Q: What does r²SCANh give for InAl2N3 (Cmc21, #36)?
A: The optical permittivity ε_opt is 4.85, the lowest zone-center optical phonon frequency is 135 1/cm and the highest zone-centre phonon wavenumber with the longitudinal-optical (LO) correction is 858 1/cm.

Task: estimate the r2SCAN meta-GGA result for η-Mn3N2 (I4/mmm, #139).
Answer: largest atom-resolved magnetic moment 3.39 μB, saturation magnetisation μ_0M_s 0.00 T, absolute value of the spin polarization at EF 0.00 % and energy advantage of parallel spin alignment over the best alternative arrangement -263 meV per magnetic atom
Experimentally, it has an ordered moment of 3.4 μB (for Mn, 11 K, neutron powder diffraction).

Q: What does Meep, on r²SCAN give for Heusler Cu2ZrAl?
A: The wire-grid PER at 365 nm is 33.7 dB and the transmission of the wire grid at 365 nm is 64 %.

Task: estimate the r²SCAN+rVV10 result for Ba2ZnO3 (C2/c).
Answer: formation energy per atom -2.5 eV per atom

Task: estimate the r²SCAN+rVV10 result for BaZr(AsO4)2 (C2/m, #12).
Answer: shear modulus G 34 GPa and Young modulus 83 GPa

Task: estimate the r2SCAN meta-GGA result for Na3PO4 (Pmn21) (remark: without LO-TO splitting).
Answer: highest optical phonon frequency at Γ 1048 1/cm

Q: What does HSE06 hybrid DFT give for InAl3P4 (P-43m, #215)?
A: The formation energy per atom is -0.6 eV per atom.

Q: What does BSE on r²SCAN give for Na3RhF6 (Fm-3m, #225)?
A: The fluorine K-edge XANES linear dichroic signal is 0.00 Mb and the BSE core-exciton binding energy of the first F K-edge peak is 4.5 eV.

Task: estimate the r2SCAN meta-GGA result for Y2Mo3Si4 (P21/c, #14).
Answer: shear modulus G 105 GPa and Young modulus 260 GPa

Task: estimate the HSE06 hybrid DFT result for 6H-SiC (P63mc).
Answer: calculated smallest valence-to-conduction band separation at the same k-point 4.12 eV
When SiC (3C, F-43m) is measured, the smallest direct gap is 6.0 eV (298 K).

Task: estimate the HSE06, with a core hole and no reference result for GaTiTaO6 (P42nm, #102).
Answer: mean EB(O 1s) from core-hole HSE06 526.91 eV

Task: estimate the r2SCAN meta-GGA result for a (01-12)-oriented Na5Pd2Tl5 surface (R-3m, #166).
Answer: surface energy 0.4 J/m²

Q: What does r²SCAN+DMFT at 600 K with a fixed double counting, paramagnetic, with an assumed rate for phonons give for Fe6Ga2B (Fm-3m, #225) (double counting: fixed, bands: r2scan, kelvin: 600)?
A: The dc resistivity ρ at T = 600 K (DMFT) is 109 micro-ohm cm and the Seebeck coefficient S at T = 600 K from dynamical mean-field theory is -1.3 uV/K.

Task: estimate the r2SCAN meta-GGA result for Cd2ZnSe2S (Cmc21, #36).
Answer: incompressibility 59 GPa

Task: estimate the HSE06 hybrid DFT result for Zn2TeS (I-42d, #122) (temperature: 300).
Answer: lattice thermal cond. κ_latt ∥ c (T = 300 K, HSE06, Boltzmann eq.) 13.94 W/(m K)

Task: estimate the r2SCAN meta-GGA result for KTaOBr4 (C2, #5).
Answer: shear modulus G 10 GPa and Young modulus 24 GPa